FeGaF6 (space group R-3) by r²SCAN+U and HSE06 -> static dielectric constant ε_0 7.2
1:2 ordered perovskite barium calcium niobate by r²SCAN -> static dielectric constant ε_0 80.2 [lab value: static permittivity 43 (powder, microwave dielectric measurement)]
triclinic AgPd(BF4)F2 (space group P1, #1) by r²SCAN -> static dielectric constant ε_0 5.5
AgBi(SeO4)2 (space group I-4) by r²SCAN -> static dielectric constant ε_0 30.3
rhombohedral Ag2MnTeO6 (space group R3, #146) by r²SCAN+U and HSE06 -> static dielectric constant ε_0 11.8
olivine-type lithium cobalt arsenate by r²SCAN+U and HSE06 -> static dielectric constant ε_0 8.5
tetragonal Cs2HgPdCl6 (space group I4/mmm, #139) by r²SCAN and r²SCAN+rVV10 -> static dielectric constant ε_0 8.5
orthorhombic Ba3P4 (space group Fdd2, #43) by r²SCAN and r²SCAN+rVV10 -> static dielectric constant ε_0 16.3
orthorhombic CuInZrSe2S (space group Cmcm, #63) by r²SCAN -> static dielectric constant ε_0 59.7
monoclinic yttrium pentaphosphate (space group C2/c, #15) by r²SCAN -> static dielectric constant ε_0 5.8
orthorhombic BaLaCuTe3 (space group Pnma, #62) by r²SCAN and r²SCAN+rVV10 -> static dielectric constant ε_0 14.5
triclinic C7H5KO5S (space group P-1, #2) by r²SCAN and r²SCAN+rVV10 -> static dielectric constant ε_0 4.3
monoclinic Ca2PtRhO6 (space group C2/m, #12) by PBEsol+U -> static dielectric constant ε_0 19.5
trigonal CaAg2S2 (space group P-3m1, #164) by r²SCAN -> static dielectric constant ε_0 14.5
Ga2AlTe3 (space group C2/m) by r²SCAN and r²SCAN+rVV10 -> static dielectric constant ε_0 9.9
orthorhombic lithium iron nitride (space group Ibam, #72) by r²SCAN and HSE06 -> static dielectric constant ε_0 10.6
rhombohedral Sr3CoInO6 (space group R-3c, #167) by r²SCAN+U -> static dielectric constant ε_0 12.1
monoclinic SnSeS (space group C2/m, #12) by r²SCAN and r²SCAN+rVV10 -> static dielectric constant ε_0 13.8
wolframite-type scandium niobate (space group P2/c, #13) by r²SCAN -> static dielectric constant ε_0 25.1
rhombohedral K4BeP2 (space group R-3m, #166) by r²SCAN and r²SCAN+rVV10 -> static dielectric constant ε_0 7.6
monoclinic Zn2MoO4(SeO3) (space group P21, #4) by r²SCAN -> static dielectric constant ε_0 8.7
trigonal indium tellurate (space group P321, #150) by r²SCAN -> static dielectric constant ε_0 11.4
orthorhombic AgInHfS4 (space group Imma, #74) by r²SCAN -> static dielectric constant ε_0 21.1
LiSrB3S6 (space group Cc) by r²SCAN -> static dielectric constant ε_0 7.0